Computed values

Q: What does HSE06+D3 give for an isolated sheet of Sn2MgO3 (Pmmn) (1 monolayer)?
A: The IP is 5.8 eV.

Q: What does r²SCAN+SOC give for CuIn3 (P21/m)?
A: The electronic DOS in a window of about ±0.2 eV centered on the Fermi energy is 0.354 states/eV per atom.

Task: estimate the rev-vdW-DF2 result for a neutral Cu interstitial in InGa2Al2P5 (I-4m2) (30-atom cell, from the pure elements) (remark: doubtful: it includes the strain energy of another functional's geometry).
Answer: formation energy 2.0 eV

Q: What does r2SCAN meta-GGA give for Bi substituting for Zn (next to 4 S) in CdZn3S2Se2 (R3m) (1 in 12)?
A: The a is 4.052 Å, the lattice parameter c is 39.48 Å, the average distance from the dopant site to its 4 nearest neighbors is 2.784 Å and the per-atom volume change ΔV/V0 is 3.760 %.

Q: What does optPBE-vdW give for ZrRb2Cl4Br2 (0 1 0) (C2/m) (10.9 Å thick film)?
A: The calculated band gap Eg is 3.3 eV.
When bulk ZrRb2Cl4Br2 (alloy, Fm-3m) is measured, the optical gap is 3.78 eV (optical band gap).

Task: estimate the PBEsol+DMFT result for V substituting for Mn in MnPdTe (R3m) (1 in 8).
Answer: long-time d-shell moment in the paramagnet (maximum over sites) 4.195 μ_B and maximum instantaneous local moment of a d shell 4.250 μ_B

Task: estimate the PET-OMat-S (machine-learned potential) result for a neutral Ag vacancy in Ag3K3Sb2 (R-3m) (supercell size: 32 atoms, reference: pure elements).
Answer: formation energy 0.7 eV

Q: What does HISS give for ZnRu6V5 (0 1 0) (Cmmm) (12.6 Å thick film)?
A: The electronic DOS in a window of about ±0.2 eV centered on the Fermi energy is 0.516 states/eV per atom.

Task: estimate the MN12-SX result for AlKSeS (C2).
Answer: strong-absorption edge at α = 10 × 10⁴ cm⁻¹ 4.612 eV, reflectivity R(λ = 589 nm) 12.14 %, n(589 nm) 2.069, k at 589 nm 0.000, n(193 nm) 2.528 and k at 193 nm 1.282

Q: What does r2SCAN meta-GGA give for Pt2Ca (P63/mmc)?
A: The atomic volume is 19 A^3/atom.

Task: estimate the r²SCAN+D3(BJ) result for chalcopyrite CdSiAs2 (I-42d).
Answer: calculated widest gap in the density of states around EF 1.083 eV and calculated electronic gap between occupied and empty levels 1.083 eV
When it is measured, the band gap is 1.55 eV (chalcopyrite, 298 K, direct).

Q: What does DFT (PBEsol) give for U-site Np in UH2O4 (Cmce) (1 in every 8 substituted)?
A: The total spin magnetic moment of the cell is 1 μ_B.

Task: estimate the HSE03 result for Rh2CoSe3S (R-3m).
Answer: calculated band gap Eg 0.0 eV

Q: What does HSEsol give for the (101) surface of Zr4AuGe (P4/mcc) (4.2 Å film)?
A: The calculated band gap Eg is 0.0 eV.

Q: What does DFT (PBEsol) give for a neutral B vacancy (4-fold site) in EuB3O6 (C2/c) (supercell of 40 atoms)?
A: The mean outward displacement of first-shell atoms from the defect site is 0.265 Å and the maximum atomic displacement in the host lattice is 0.490 Å.

Task: estimate the DFT (PBEsol) result for Fe-site Sn in B20 iron monosilicide (doped with 3.12% tin).
Answer: a 4.431 Å, average distance from the dopant site to its 13 nearest neighbors 2.639 Å and per-atom volume change ΔV/V0 1.893 %

Task: estimate the DD-RSH-CAM result for a neutral I-on-Zn antisite in ZnSbI (Cmcm) (supercell of 30 atoms) (remark: doubtful: the k-mesh, or the interpolation on it, may be too coarse).
Answer: total spin magnetic moment of the cell 1 μ_B and highest spin magnetic moment among all atomic sites 0.072 μ_B

Task: estimate the MACE-MPA-0 (machine-learned potential) result for Mo-site vanadium in Al4CuMo (P4/mmm) (1 in every 4 substituted) (remark: doubtful: it relaxed to a cell whose proportions differ from the given one's by over 8%).
Answer: substitution energy E_sub 0.2 eV

Task: estimate the PBEsol+SOC result for Y-site Ti in delafossite CuYO2 (R-3m) (1 in every 7 substituted).
Answer: total spin magnetic moment of the cell 0.999 μ_B, highest spin magnetic moment among all atomic sites 0.760 μ_B and largest magnitude of the atomic orbital moment μL 0.004 μ_B

Task: estimate the DFT (PBEsol) result for Pd-site Au in Pd12W (Im-3) (1 in every 24 substituted).
Answer: substitution energy E_sub 0.0 eV

Task: estimate the r2SCAN meta-GGA result for Ti2GeN (11-20) (R-3m) (6.0 Å thick film).
Answer: ⟨dNN⟩ 2.179 Å, z_max − z_min of the slab's atomic positions 4.665 Å and minimum interatomic distance 1.988 Å

Q: What does MACE-MPA-0 (machine-learned potential) give for Ca6Pt5Au (Immm)?
A: The GH is 25.87 GPa, the E_VRH is 69.19 GPa, the Poisson's ratio (Voigt–Reuss–Hill average) is 0.337, the polycrystalline P-wave velocity is 3.409 km s⁻¹, the transverse sound velocity vt of the polycrystalline aggregate is 1.689 km s⁻¹ and the Debye temperature (elastic) is 202.8 K.

Q: What does DFT (PBEsol) give for TiWHf2O8 (Immm)?
A: The K0 is 228 GPa.

Q: What does HSE06 hybrid DFT give for Li substituting for Ag in MgTiAuAg (F-43m) (1 in 8)?
A: The substitution energy E_sub is 0.0 eV.

Task: estimate the HSE06 hybrid DFT result for a (001)-oriented film of MoTaB (ca. 8 Å thick, in the ordered crystal's own setting).
Answer: calculated band gap Eg 0.0 eV

Q: What does HSE12 give for Hf-site La in Ni2HfSi2 (I4/mmm) (1 in every 5 substituted)?
A: The electronic DOS in a window of about ±0.4 eV centered on the Fermi energy is 0.329 states/eV per atom.

Q: What does SOGGA give for Bi-site Sn in Sr2HgPBi (P-1) (1 in every 6 substituted) (remark: doubtful: it includes the strain energy of another functional's geometry)?
A: The substitution energy E_sub is 0.4 eV.

Task: estimate the HSE06 hybrid DFT result for a neutral Se vacancy (site 3 of 4) in Cd4BeSSe4 (R3m) (supercell of 40 atoms).
Answer: calculated widest gap in the density of states around EF 1.839 eV and calculated electronic gap between occupied and empty levels 1.839 eV

Task: estimate the HSEsol result for the (110) surface of Rh2Cu5 (C2/c) (8.3 Å film).
Answer: electronic DOS in a window of about ±0.2 eV centered on the Fermi energy 0.392 states/eV per atom

Task: estimate the DFT-LDA result for PbCd3S4 (Cm).
Answer: conduction-band effective mass 0.45 m_0

Task: estimate the AM05 result for a neutral Y-on-In antisite (next to 6 Pd) in InPdPtY (P-3m1) (supercell of 32 atoms).
Answer: electronic DOS in a window of about ±0.4 eV centered on the Fermi energy 0.509 states/eV per atom

Q: What does N12-SX give for MgCs2Cl4 (1 0 0) (I4/mmm) (10.1 Å thick film) (remark: doubtful: it includes the strain energy of another functional's geometry)?
A: The E_surf is 0.2 J/m^2.